* Ta2PtPd (#65), +1% (001) biaxial strain: r2SCAN longest Pt–neighbour distance in the first coordination sphere 2.868 Å, ε_zz (z normal to the (001) plane) -0.583 %
* Au2SnSSe2 (Cmc21), on the lattice of Ag2SnSSe2: optB88-vdW calculated bandgap 0.00 eV
* LaScOTe2 (P4/nmm): MACE-MPA-0 (machine-learned potential) formation energy per atom -2.15 eV atom⁻¹
* Cu2CoGeSe4 (I-42m): PBEsol formation energy per atom -0.18 eV atom⁻¹
* KRbCrH5 (#47): PET-OMat-S (machine-learned potential) (remark: not the ground state) formation energy per atom -0.13 eV atom⁻¹
* MgPt2In (I4/mmm), +3% biaxial strain in the (001) plane, other dimensions held: HSE06 calculated bandgap 0.00 eV
* Cl (#14): rVV10 (remark: without LO-TO splitting) highest optical phonon frequency at Γ 421 cm^-1 [experiment: Cl (Cmce): highest zone-centre phonon = 540 cm⁻¹ (15 K, Raman spectroscopy)]
* Fe3Pt6MnNi2 (C2/m): MACE-MPA-0 (machine-learned potential) (remark: not the ground state) bulk modulus K 196 GPa
* CuPt-ordered Ga0.5Al0.5As, at 1 GPa: MS2 cell volume per atom 22.7 Å^3/atom
* Al2Se3 (Cc): r2SCAN minimum first-shell distance around Al 2.313 Å, longest Al–neighbour distance in the first coordination sphere 2.450 Å
* MoPtS3Te (#156): LDA (remark: doubtful: it includes the strain energy of another functional's geometry) formation energy per atom -0.46 eV atom⁻¹
* stannite Cu2CdGeSe4 (#121), -3.6% (001) biaxial strain: AM05 cell volume per atom 22.7 Å^3/atom
* NaZnSO4F (#15): r²SCAN+D3(BJ)-ATM cell volume per atom 11.4 Å^3/atom
* Mo2Se3Te (P-6m2): LDA (remark: doubtful) electron effective mass 0.59 m_0
* V3Ta5 (#123): PET-OMat-S (machine-learned potential) bulk modulus K 176 GPa
* hexagonal-diamond Ge, -1.5% [1-100] uniaxial strain: B3LYP calculated minimum direct energy gap 0.879 eV
* MoPAs (#36), -2.25% (001) biaxial strain: r2SCAN calculated bandgap 0.00 eV
* KBiSSe (#160): PET-OMAD-S (machine-learned potential) cell volume per atom 28.2 Å^3/atom
* WMoIrCu (#47): HSE12 lowest Γ-point phonon frequency excluding acoustic modes (imaginary reported as negative) 117.4 cm^-1
* TiAu5 (#65): HSE06 formation energy per atom -0.17 eV atom⁻¹
* Zr3PtAl3Si2 (#189): PET-OMat-S (machine-learned potential) (remark: without LO-TO splitting) highest optical phonon frequency at Γ 346 cm^-1
* BiSbTe5 (Cm), -3% uniaxial strain along [010], other dimensions held: r²SCAN+rVV10+SOC calculated bandgap 0.18 eV
* ordered Ge0.25Si0.75C (#115): r2SCAN (remark: without LO-TO splitting) highest optical phonon frequency at Γ 909 cm^-1
* RbSnH (P21/m): PBEsol+SOC VRH shear modulus G 8.00 GPa, Hill-averaged Young's modulus 20.17 GPa, ν_VRH 0.261, longitudinal wave speed c_L in a polycrystal 2.525 km s⁻¹, aggregate shear-wave velocity V_S 1.437 km s⁻¹